Benchmark for ErSi (Cmcm)

Density
- calculated, optB86b-vdW: 7.84 g/cm³
- calculated, r2SCAN: 7.79 g/cm³
- calculated, PBE: 7.73 g/cm³
- measured: 7.852 g/cm³ (TlI type, X-ray)

Volume
- calculated, revPBE: 21.36 Å³/atom
- calculated, r²SCAN0: 20.65 Å³/atom
- calculated, PBEsol: 20.31 Å³/atom
- calculated, PBE0: 20.71 Å³/atom
- calculated, r2SCAN: 20.83 Å³/atom
- calculated, optB88-vdW: 20.95 Å³/atom
- calculated, HSE06: 20.78 Å³/atom
- calculated, r²SCAN+rVV10: 20.65 Å³/atom
- calculated, PBE: 20.99 Å³/atom
- calculated, vdW-DF3-opt2: 20.6 Å³/atom
- calculated, LDA: 19.77 Å³/atom
- calculated, B3LYP: 21.36 Å³/atom
- calculated, HSEsol: 20.29 Å³/atom
- calculated, optB86b-vdW: 20.68 Å³/atom
- measured: 20.49 Å³/atom (diffraction)
- measured: 20.52 Å³/atom (diffraction)